Formula & Symmetry & Case & Theory & Remark & Result & measured \\
\hline
stannite Cu$_{2}$MgSnS$_{4}$(001) & - & - & the study of adsorption in HSE06+D4 (starting from r2SCAN's structures) & - & energy of adsorption of oxygen from D4-corrected HSE06 2.04 eV; energy of adsorption of sulfur from D4-corrected HSE06 1.16 eV; E$_{ads}$(O) − E$_{ads}$(S) (HSE06+D4) 0.877 eV & - \\
Mg$_{3}$HgTe$_{4}$ & #215 & - & HSE06 & - & theoretical E$_{g}$ (direct) 1.95 eV; theoretical E$_{g}$ (with SOC) 1.66 eV & - \\
MgBeSi$_{2}$P$_{4}$ & #82 & - & DD-r2SCANH & - & DD-r²SCANH direct–fundamental gap difference E$_{g}$,dir − E$_{g}$ 0.00 eV & - \\
zinc-blende HgSe & #216 & - & r2SCAN+rVV10 & - & V/N 29.0 A^3/atom & volume = 28.07 Å³/atom (diffraction) \\
WC-type VN & P-6m2 & - & RPBE & - & RPBE ΔE$_{ads}$(*H) -0.79 eV; RPBE ΔE$_{ads}$(*N) -0.59 eV; RPBE adsorption energy difference E$_{ads}$(H) − E$_{ads}$(N) -0.20 eV & - \\
Gd$_{3}$AuO$_{6}$ & #2 & - & HSE06 & - & theoretical band gap E$_{g}$ 3.45 eV & - \\
L12 MnZn$_{3}$ & #221 & - & r2SCAN & - & V/N 13.8 A^3/atom & volume = 14.38 Å³/atom (diffraction) \\
Ag$_{8}$Mg$_{3}$PtGa$_{4}$F$_{28}$ & #1 & - & HSE06 & - & theoretical band gap E$_{g}$ 2.64 eV & - \\
Y$_{5}$Ga$_{3}$ & #193 & - & r2SCAN & - & {0001} Wulff area fraction 1.6 % & - \\
C$_{3}$H$_{3}$O$_{3}$N$_{7}$(03-1) & #2 & - & r2SCAN+rVV10 & - & γ$_{surf}$ 0.15 J/m2 & - \\
RbPbBr$_{3}$(130) & #63 & - & r2SCAN+rVV10 & - & γ$_{surf}$ 0.22 J/m2 & - \\
Na$_{2}$Ti$_{2}$As$_{2}$O & #139 & - & r2SCAN & - & net magnetization 0.00 μB per atom & - \\
ilmenite-type CuVO$_{3}$ & #148 & neutral O monovacancy, O-rich conditions & r2SCAN & - & E$_{form}$ 3.86 eV & - \\
Cu$_{3}$Te$_{2}$ & #99 & - & r2SCAN & +1.01 eV on another face & atomic hydrogen adsorption energy minus CO adsorption energy from the r²SCAN meta-GGA 1.46 eV & - \\
TaW$_{3}$(112) & #71 & - & r2SCAN & - & γ$_{surf}$ 3.38 J/m2 & - \\
BiTiO3Cl & C2/m & - & HSE06 & - & theoretical band gap E$_{g}$ 3.81 eV & - \\
ScNiSn & #189 & - & r2SCAN & - & formation enthalpy -0.65 eV atom⁻¹ & - \\
Ba$_{2}$SrI$_{6}$ & #189 & - & r2SCAN+rVV10 & - & net magnetization 0.00 μB per atom & - \\
rock-salt ScS & #225 & compare: structure & RPBE & - & RPBE equilibrium volume 18.27 A^3/atom; RPBE formation energy -1.759 eV atom⁻¹ & volume = 17.23 Å³/atom (diffraction), formation enthalpy = -413 kJ/mol, or -2.14 eV/atom (powder, 298 K, mass-loss Knudsen effusion) \\
Y2Pd5Cu5 & Pmmm & - & r2SCAN & - & surface energy for the energetically favored orientation and termination 1.48 J/m2 & - \\
Al$_{2}$SiTe(110) & #122 & - & the study of adsorption in HSE06+D4 (starting from r2SCAN's structures) & - & energy of adsorption of hydrogen from D4-corrected HSE06 -0.18 eV & - \\
Pd$_{4}$Si & #65 & - & r2SCAN & - & formation enthalpy -0.47 eV atom⁻¹ & - \\
olivine MgMnSiO$_{4}$(100) & - & - & r2SCAN+U & - & VBM depth below vacuum 4.64 eV & - \\
Ba3Al2Si2 & Immm & (001) surface & r2SCAN & on (001), next to Ba and Si, at a higher saddle than the lowest, with the bond at 1.53 Å & energy of the N$_{2}$ dissociation transition state with the r2SCAN functional 0.598 eV & - \\
ZrTaN & P4/nmm & compare: mixture & RPBE against the same mixture relaxed again & - & E$_{RPBE}$(compound) − E$_{RPBE}$(competing-phase mixture) 25 meV per atom & - \\
Pr$_{2}$PtO$_{4}$ & #64 & - & HSE06 & 4f levels left out & theoretical E$_{g}$ (direct) 2.05 eV & - \\
SrBiO$_{3}$ & #14 & - & G₀W₀@r2SCAN & - & theoretical G0W0 band gap 1.31 eV & - \\
ZrBe$_{8}$Sn$_{7}$As$_{16}$ & #82 & - & r2SCANh & - & theoretical band gap E$_{g}$ 1.35 eV & - \\
Rb$_{16}$K$_{7}$BaRh$_{8}$Cl$_{48}$ & #8 & - & HSEsol & - & theoretical band gap E$_{g}$ 1.88 eV & - \\
Pr3P2 & C2/m & (131) surface & r2SCAN+D4 & - & γ$_{surf}$ 0.78 J/m2 & - \\
AlMoO4 & Cmmm & - & r2SCAN+U & - & D$_{calc}$ 5.17 g/cm³ & - \\
OsIr$_{7}$Be$_{4}$Ga$_{4}$ & #107 & spin polarisation off & r2SCAN & - & D$_{calc}$ 15.44 g/cm³; E$_{coh}$ 5.73 eV atom⁻¹; DOS at E$_{F}$ 0.309 per eV per atom & - \\